Simulation summary

LaTe (P63/mmc)
functional: MACE-MPA-0 (machine-learned potential)
V/N: 34.6 A^3/atom
experimental value: LaTe (Fm-3m): volume 33.32 Å³/atom (diffraction)

Cd3HgS4 (P-4m2)
functional: DFT-PBEsol
V/N: 25.0 A^3/atom

half-Heusler NbRuSb
functional: DFT (r2SCAN)
V/N: 19.5 A^3/atom

cubic Rb2Se, -0.75% (001) biaxial strain
functional: DFT (r2SCAN)
V/N: 43.1 A^3/atom
experimental value: unstrained Rb2Se (Fm-3m): volume 42.97 Å³/atom (diffraction)

Pt (Fm-3m), under 5 GPa pressure
functional: DFT (LDA)
V/N: 14.5 A^3/atom
experimental value: Pt (Fm-3m) at ambient pressure: volume 15.09 Å³/atom (diffraction)

CaCN2 (R-3m)
functional: DFT-PBE
V/N: 14.9 A^3/atom
experimental value: volume 14.54 Å³/atom (diffraction)

Sr3NBi (Pm-3m)
functional: LAK
V/N: 29.5 A^3/atom

GaAl2P3 (I-4m2)
functional: DFT-PBEsol
V/N: 20.4 A^3/atom

zinc-blende ZnSe (F-43m)
functional: LAK
V/N: 23.8 A^3/atom
experimental value: volume 22.55 Å³/atom (diffraction)

In2GaN3 (I4/mmm)
functional: TPSS
V/N: 11.9 A^3/atom

KTaO3 (Pm-3m), +1% (001) biaxial strain
functional: LAK
V/N: 13.1 A^3/atom
experimental value: unstrained KTaO3 (Pm-3m): volume 12.69 Å³/atom (298 K, diffraction)

antiperovskite Ca3NSb, ε_[001] = +1.6%, uniaxial
functional: PET-OMAD-S (machine-learned potential)
V/N: 22.4 A^3/atom
experimental value: unstrained Ca3NSb (Pm-3m): volume 22.87 Å³/atom (diffraction)

zinc-blende GaSb (F-43m)
functional: DFT-PBEsol
V/N: 28.6 A^3/atom

ZrNbC2 (P4/mmm)
functional: DFT-PBE
V/N: 12.1 A^3/atom

BaIn4 (I4/mmm)
functional: DFT-PBEsol
V/N: 29.3 A^3/atom

BAlP2 (P-4m2)
functional: PET-MAD-S 1.6 (machine-learned potential)
V/N: 15.8 A^3/atom